r²SCAN run on PbTlSbBr6 [P312] (remark: doubtful) finished: conduction-band effective mass = 0.60 m₀
MACE-MPA-0 (machine-learned potential) run on Mg2ZnAl [P1] finished: mean atomic volume = 19.0 A^3/atom
r²SCAN run on Ga2ZnSiO6 [P-6m2], under 4 GPa pressure finished: calculated band gap E_g = 0.00 eV
WC run on Al4PtSc2Ge2 [I4/mmm] finished: average DOS within approximately ±0.2 eV of the Fermi level = 0.389 states/eV per atom
LDA run on BaYMn4P4 [P4/mmm] finished: net spin moment = 0.16 μB per atom
r2SCAN-L run on Ti2NbZr3Ge4 [Amm2] finished: average DOS within approximately ±0.2 eV of the Fermi level = 0.813 states/eV per atom
r²SCAN run on Zn2PN3 [Cmc21] finished: mean atomic volume = 10.4 A^3/atom
PET-OMat-S (machine-learned potential) run on PdFe3 [P2/m] finished: mean atomic volume = 12.9 A^3/atom; vs observed: PdFe3 (Pm-3m): volume 13.91 Å³/atom (diffraction)
GGA-PBEsol run on Pd5Ti3 [P4/mmm], under 15 GPa pressure finished: average DOS within approximately ±0.2 eV of the Fermi level = 0.627 states/eV per atom
GGA-PBEsol run on SrSbAsO6 [P-31m] finished: mean atomic volume = 13.6 A^3/atom
HSE run on CoGe2 [C2/m] finished: mean atomic volume = 14.0 A^3/atom
HSE run on Mo4Cr2Ta3 [P-3m1], uniaxial strain ε = +1.5% along [1-100] finished: calculated band gap E_g = 0.00 eV
GGA-PBEsol run on Zn2CdSTe2 [C222], -2% isotropic strain within the (001) plane finished: mean atomic volume = 23.4 A^3/atom
GGA-PBEsol run on LiYBaS3 [P21/m] finished: enthalpy of formation = -2.00 eV per atom
HSE run on Al2CuIr [Cmme], uniaxial strain ε = -2.4% along [010] finished: calculated band gap E_g = 0.00 eV
GGA-PBEsol run on NiMn7 [Pmmm], +3% isotropic strain within the (001) plane (remark: doubtful) finished: mean atomic volume = 10.9 A^3/atom
r²SCAN run on Ni2Co2Ru [C2/m] finished: lattice constant a = 8.397 Å, b-axis length = 2.501 Å, cell parameter along the c axis = 6.189 Å, density = 9.832 g/cc, average nearest-neighbor distance ⟨d_NN⟩ = 2.461 Å, conventional-cell β = 119.1 degrees
GGA-PBEsol run on Ba2Ca2Hg2AsPBi2 [Cm] finished: mean atomic volume = 30.0 A^3/atom
SOGGA run on YMnFeSi2 [F222], at 3 GPa finished: average DOS within approximately ±0.4 eV of the Fermi level = 0.738 states/eV per atom, electron spin polarization in an energy window around E_F = -35.26 %, highest spin magnetic moment among all atomic sites = 1.899 μ_B
HSE run on MgGeO3 [R32] finished: conduction-band effective mass = 0.33 m₀
r2SCAN+rVV10 run on GaCo2La2 [R-3m], in the La2Co2Si lattice finished: average DOS within approximately ±0.2 eV of the Fermi level = 1.009 states/eV per atom
TASK run on AlRbP [C2/m] finished: calculated lowest direct bandgap = 1.935 eV
optPBE-vdW run on CdHg2STe2 [I-4m2] finished: enthalpy of formation = -0.19 eV per atom
DD-r2SCANH run on C6F4S4 [P21/c] finished: calculated band gap E_g = 3.01 eV
PET-MAD-S 1.6 (machine-learned potential) run on In3Al4As6Sb [Imm2] finished: bulk modulus B_0 = 61 GPa
HSE run on Zn2SiAs3 [Cm] finished: average DOS within approximately ±0.2 eV of the Fermi level = 0.123 states/eV per atom
SG4 run on LaBaN [P4/nmm] finished: mean atomic volume = 30.3 A^3/atom
HSE run on URbF6 [R-3] (remark: doubtful) finished: lowest optical-branch frequency at the BZ center (negative for an imaginary mode) = 43.09 cm-1
GFN1-xTB (tight binding) run on Ge5Si10C [P3m1], +1% isotropic strain within the (0001) plane finished: average DOS within approximately ±0.4 eV of the Fermi level = 0.160 states/eV per atom, strain energy per atom = 2.530 meV per atom, mean biaxial stress (tension positive) = 1.797 GPa
r²SCAN run on VBaF6 [R-3m] (remark: doubtful) finished: conduction-band effective mass = 7.73 m₀
EAM (force field) run on Ni7PdPtFe3 [Fmmm], Fmmm ordering, 100% unlike pairs finished: isotropic shear modulus μ (Hill approximation) = 59.98 GPa, VRH Young's modulus = 160.8 GPa, ω_max(Γ) of the simulation cell = 304.4 cm-1, relative energy vs. Pmm2 ordering = 5.436 meV per atom, Poisson's ratio ν_H in the Hill approximation = 0.341, polycrystalline longitudinal sound velocity = 4.863 km/s
MACE-MPA-0 (machine-learned potential) run on CrCuIn2S4 [Amm2] finished: bulk modulus B_0 = 50 GPa